{"compound": "Fe2Cr4O15(20-1)", "space_group": "C2", "method": "r²SCAN+U+rVV10", "γ_surf [J/m2]": 0.34}
{"compound": "AlGeH3CO3", "space_group": "R-3", "method": "r²SCAN+D4", "atomic volume [A^3/atom]": 11.2}
{"compound": "Ca4Bi6O13", "space_group": "Amm2", "method": "HSE06 hybrid DFT", "computed bandgap [eV]": 2.97, "experimental value": "band gap 2.82 eV (powder, diffuse reflectance)"}
{"compound": "K2W2O7", "space_group": "Cmc21", "method": "r2SCAN meta-GGA", "atomic volume [A^3/atom]": 14.9, "experimental value": "K2W2O7 (P21/c): volume 14.36 Å³/atom (diffraction)"}